DFT results

Crystal  Space group  System  Theory  Result  experiment
HfW2N4  Pnnm  (011) surface  DFT (r2SCAN)  work function 3.92 eV  -
Al2MgO4 spinel  Fd-3m  -  r2SCAN, at 300 K with vibrations  volume at 300 K with vibrations by r2SCAN 9.55 Å³ per atom  volume 9.87 Å³/atom (diffraction)